rev-vdW-DF2 run on L12 scandium trialuminide in Pm-3m finished: bulk modulus B_0 = 88 GPa [measured: bulk modulus = 99 GPa (L1_2, 298 K)]
GGA-PBE run on LaRu4P12 in Im-3 finished: bulk modulus B_0 = 163 GPa [measured: bulk modulus = 172 GPa (filled skutterudite)]
r2SCAN0 run on Ca3Fe2Si3O12 in Ia-3d finished: bulk modulus B_0 = 165 GPa [measured: bulk modulus = 159 GPa (andradite (garnet), single crystal, single-crystal X-ray diffraction)]
PET-MAD, Reuss's bound at 300 K, on a structure that the potential relaxed and DFT didn't run on Li (lithium metal) in Im-3m finished: bulk modulus B_0 = 11 GPa [measured: bulk modulus = 12.13 GPa (cubic, 298 K)]
AM05 run on Mg10Si3O14(OH)4 in Pnn2 finished: bulk modulus B_0 = 139 GPa [measured: Mg10Si3O14(OH)4 (superhydrous phase B, Pnnm): bulk modulus = 132 GPa (isothermal, P-V-T fit with K' fixed at 5.8, Au pressure scale, in situ X-ray diffraction)]
revPBE+D3 run on hexagonal close-packed lutetium finished: bulk modulus B_0 = 49 GPa [measured: bulk modulus = 47.6 GPa (hcp)]
AM05 run on hcp dysprosium finished: bulk modulus B_0 = 41 GPa [measured: bulk modulus = 38.4 GPa (298 K, isothermal)]
LAK run on rock salt titanium mononitride finished: bulk modulus B_0 = 288 GPa [measured: bulk modulus = 292 GPa]
BEEF-vdW run on NbRh3 in Pm-3m finished: bulk modulus B_0 = 238 GPa
AM05 run on rock salt rubidium chloride finished: bulk modulus B_0 = 14 GPa [measured: bulk modulus = 16 GPa (cubic, polycrystal, 293 K)]
vdW-DF3-opt2 run on ammonium chloride phase III finished: bulk modulus B_0 = 28 GPa [measured: NH4Cl (solid, Pm-3m): bulk modulus = 18.2 GPa (single crystal, 300 K, from single-crystal elastic constants, cubic)]
r2SCAN+D4 run on Ca(OH)2 (slaked lime) in P-3m1 finished: bulk modulus B_0 = 41 GPa [measured: bulk modulus = 33 GPa]
r2SCAN+rVV10 run on Cr3Si (trichromium silicide) in Pm-3n finished: bulk modulus B_0 = 161 GPa
revPBE+D3 run on colquiriite-type lithium strontium aluminum fluoride finished: bulk modulus B_0 = 58 GPa
AM05 run on EuB6 (europium hexaboride) in Pm-3m finished: bulk modulus B_0 = 158 GPa [measured: bulk modulus = 139 GPa (powder, 295 K, synchrotron X-ray diffraction to 30 GPa in neon)]
optB86b-vdW run on α-tin monoselenide in Pnma finished: bulk modulus B_0 = 32 GPa [measured: bulk modulus = 39.8 GPa (GeS-type orthorhombic (Phase I), powder, 300 K, EOS fit to synchrotron XRD P-V data)]